Calculated properties

Experimentally, FeGe (C2/m) has an ordered moment of 0.98 μB (monoclinic (CoGe type), for Fe, 20 K, 2a site, average over incommensurate modulation). Experimentally, FeGe (B20, P213) has a saturation moment per atom of 0.5 μB (bulk, field-saturated helimagnet). With r2SCAN meta-GGA, we obtain for monoclinic FeGe a largest atomic moment of 2.55 μB, a magnetisation of 0.93 T, a size of the spin polarisation at Fermi level of 23 % and a lead of parallel spins over the best other order of 29 meV per magnetic atom. With HSE06 hybrid DFT, we obtain for ThAgCsS₃ [No. 63] (temperature: 300) a lattice thermal conductivity in its best direction at 300 K by the Boltzmann equation in HSE06 of 2.63 W/(m K), a mean lattice thermal conductivity with one isotope of each element at 300 K by the Boltzmann equation in HSE06 of 1.52 W/(m K), a share of the heat-carrying phonons' scattering that is by four-phonon collisions at 300 K by the Boltzmann equation in HSE06 of 21.0 %, a free path beyond which half of the heat is carried at 300 K by the Boltzmann equation in HSE06 of 10.9 nm, a lattice thermal conductivity along a at 300 K by the Boltzmann equation in HSE06 of 2.63 W/(m K) and a lattice thermal conductivity along b at 300 K by the Boltzmann equation in HSE06 of 0.45 W/(m K). Calculations on TiAlLiO₄ [No. 95] with r2SCAN+U+rVV10 yield a volume of 9.7 Å³/atom. With r2SCAN meta-GGA, we obtain for the (100) surface of defect chalcopyrite Ga₂ZnS₄ [No. 82] an ionization energy of 6.51 eV. With DFT (PBEsol), we obtain for the (021) surface of C49 HfSi₂ [No. 63] a surface energy of 1.61 J/m2. With r2SCAN meta-GGA, we obtain for Mn₆TmGe₆ [No. 191] a shear modulus of 99 GPa and a Young's modulus of 240 GPa. With HSE06 hybrid DFT, we obtain for Sr2O(CN2) [C2/c] a theoretical band gap of 4.56 eV. Experiment gives Ho3GaO6 (Cmc21) a volume of 13.25 Å³/atom (diffraction). Calculations on Ho3GaO6 [Cmc21] with r2SCAN meta-GGA yield a volume of 13.0 Å³/atom. Calculations on Ag₅Pd [No. 65] with r2SCAN meta-GGA yield a density of 10.59 g/cm³, an energy above competing phases of -1 meV/atom and a states at Fermi level of 0.24 per eV per atom. With r2SCAN meta-GGA, we obtain for IrHfBa₂O₆ [No. 225] a density of 9.00 g/cm³, an energy above competing phases of 11 meV/atom, a cohesive energy of 6.21 eV/atom and a states at Fermi level of 0.36 per eV per atom. With r2SCAN meta-GGA, we obtain for the (31-2) surface of Hf4ZrC4 [C2/m] a surface energy of 1.94 J/m2. Calculations on CdRh2O4 [Fd-3m] (temperature: 300) with Boltzmann equation in the hybrid HSE06 yield a mean lattice thermal conductivity at 300 K by the Boltzmann equation in HSE06 of 31.64 W/(m K), a lattice thermal conductivity in its worst direction at 300 K by the Boltzmann equation in HSE06 of 31.64 W/(m K), a ratio of the best direction's lattice thermal conductivity to the worst's at 300 K by the Boltzmann equation in HSE06 of 1.00, a mean width of the phonons, as a share of their frequency, at 300 K by the Boltzmann equation in HSE06 of 0.40 % and a share of the lattice thermal conductivity that is tunnelling between modes at 300 K by the Boltzmann equation in HSE06 of 2.00 %. Calculations on CuGa3As2Te2 [C2] with r2SCAN meta-GGA yield a shear modulus of 35 GPa and a Young's modulus of 88 GPa. With HSEsol, we obtain for HgBa₂O₂Cl₂ [No. 12] (remark: without LO-TO splitting) a top optical phonon of 624 cm-1. With r2SCAN+rVV10, we obtain for PtScGe [No. 62] a shear modulus of 56 GPa and a Young's modulus of 149 GPa. With r2SCAN+rVV10, we obtain for the (112) surface of In₂GeS [No. 115] an ionization energy of 5.00 eV.